Computed values

| Formula | Symmetry | measured | Functional | Average volume per atom [Å^3/atom] |
|---|---|---|---|---|
| triclinic Ag8Te5Se3 | No. 1 | - | PBE | 26.4 |
| rhombohedral Sc4Tm3S8 | No. 166 | - | PBE | 19.9 |
| monoclinic Al2SrH8 | No. 12 | - | HSE06 | 12.0 |
| tetragonal AuKSe2 | No. 127 | volume 27.16 Å³/atom (diffraction) | optB86b-vdW | 27.1 |
| Ba2SrSnSe4 | R-3m | - | r2SCAN+rVV10 | 32.4 |
| orthorhombic ZnLaCsTe3 | No. 63 | volume 37.97 Å³/atom (153 K, diffraction) | r2SCAN | 39.7 |
| NaCuTe | P-43m | NaCuTe (P4/nmm): volume 22.73 Å³/atom (diffraction) | r2SCAN | 27.1 |
| monoclinic LuLaOSe2 | No. 11 | - | r2SCAN+rVV10 | 23.7 |